Computed values

pharmacolite (CaHAsO4·2H2O)
functional: r²SCAN+rVV10
ΔH_f: -1.6 eV/atom

Ruddlesden-Popper Sr3Fe2O6
functional: r²SCAN+U
ΔH_f: -2.5 eV/atom
lab value: formation enthalpy -684.6 kcal/mol (298 K)

CuInMo2O8 (C2/c)
functional: r2SCAN meta-GGA
ΔH_f: -1.9 eV/atom

RbScS2 (R-3m)
functional: r2SCAN meta-GGA
ΔH_f: -2.0 eV/atom

TmMo6S8 (R-3)
functional: r2SCAN meta-GGA
ΔH_f: -1.1 eV/atom

alpha-chromium orthophosphate
functional: r²SCAN+U
ΔH_f: -2.5 eV/atom

HoSeF (Pnma)
functional: r2SCAN meta-GGA
ΔH_f: -3.2 eV/atom

RhAsP (P21/c)
functional: r2SCAN meta-GGA
ΔH_f: -0.7 eV/atom

BaFe2As2 (I4/mmm)
functional: r2SCAN meta-GGA
ΔH_f: -0.7 eV/atom

Sc2AsTe (P63/mmc)
functional: r2SCAN meta-GGA
ΔH_f: -1.5 eV/atom

HgBeS2 (I-42d)
functional: r2SCAN meta-GGA
ΔH_f: -0.7 eV/atom

SrB2S4 (R-3)
functional: r2SCAN meta-GGA
ΔH_f: -1.1 eV/atom

LiNbO2 (R3m)
functional: r2SCAN meta-GGA
ΔH_f: -2.6 eV/atom

Bi2OSe2 (Ibam)
functional: r²SCAN+rVV10
ΔH_f: -0.7 eV/atom

Zn4In2O7 (P63/mmc)
functional: r2SCAN meta-GGA
ΔH_f: -1.6 eV/atom

Ruddlesden-Popper Sr3Fe2O7
functional: r2SCAN meta-GGA
ΔH_f: -2.4 eV/atom

WSe2 (P-6m2)
functional: r²SCAN+rVV10
ΔH_f: -0.6 eV/atom
lab value: WSe2 (P63/mmc): formation enthalpy -185.5 kJ/mol (powder, 298.15 K, fluorine combustion calorimetry)

Cu2Cr3GeS8 (R-3m)
functional: r2SCAN meta-GGA
ΔH_f: -0.8 eV/atom

Pr5Ru2O12 (C2/m)
functional: r2SCAN meta-GGA
ΔH_f: -2.8 eV/atom

RbNa2AuO2 (Pnnm)
functional: r2SCAN meta-GGA
ΔH_f: -1.2 eV/atom

BiIn2S4 (Imma)
functional: r²SCAN+rVV10
ΔH_f: -0.5 eV/atom

monazite-(Nd) (neodymium(III) phosphate)
functional: r2SCAN meta-GGA
ΔH_f: -3.3 eV/atom
lab value: formation enthalpy -1965 kJ/mol (monazite, powder, 298.15 K, high temperature drop solution calorimetry)

orthorhombic YMnO3 (Pnma)
functional: r²SCAN+U
ΔH_f: -3.0 eV/atom

MgCd4Se5 (I-4)
functional: r²SCAN+rVV10
ΔH_f: -0.9 eV/atom